Computed values

Calculations on indium-site zinc (ZnIn) in tetragonal Ti<sub>2</sub>MnIn (P4/mmm) (1 of 8 replaced) with r2SCAN yield a N(E) within ~0.4 eV of E<sub>F</sub> of 0.511 states/eV per atom.

Calculations on calcium-site yttrium (YCa) in cubic CaMgAl<sub>4</sub> (F-43m) (1 of 8 replaced) with AM05 (remark: doubtful: it includes the strain energy of another functional's geometry) yield an energy of substitution of -0.7 eV.

With HSE06, we obtain for orthorhombic ZnGaNO (010) (Pmc2<sub>1</sub>) (16.7-Å-thick slab) a theoretical energy gap of 2.4 eV.

Calculations on monoclinic KAsF<sub>6</sub> (C2/m) with PBEsol yield a volume of 16 Å^3/atom. When KAsF6 (R-3) is measured, the volume is 14.17 Å³/atom (291 K, diffraction).

With PBEsol, we obtain for monoclinic Ni<sub>4</sub>ZnAl (100) (C2/m) (11.5-Å-thick slab) a N(E) within ~0.2 eV of E<sub>F</sub> of 0.946 states/eV per atom.

With SevenNet-l3i5 (machine-learned potential), we obtain for orthorhombic ZrNiSi<sub>2</sub> (001) (Cmcm) (3.8-Å-thick slab) a surface energy γ of 1.5 J/m^2.

With HSE06, we obtain for tetragonal LaPt<sub>2</sub>ZnSi (100) (P4/nmm) (6.3-Å-thick slab) a theoretical energy gap of 0.0 eV.

With PBEsol, we obtain for rhombohedral Au<sub>2</sub>Ag<sub>3</sub> (0001) (R-3m) (11.8-Å-thick slab) a WF of 4.7 eV.